Computed values

| Compound | Space group | Functional | Remark | Average volume per atom [Å3/atom] | expt. |
|---|---|---|---|---|---|
| In2GaAlSbAs3 | P1 | DFT-PBEsol | - | 26.7 | - |
| rhombohedral dilead trioxide (Pb2O3) | #148 | DFT (LDA) | doubtful: it relaxed to a cell whose proportions differ from the given one's by over 8% | 16.1 | Pb2O3 (P21/c): volume 15.28 Å³/atom (diffraction) |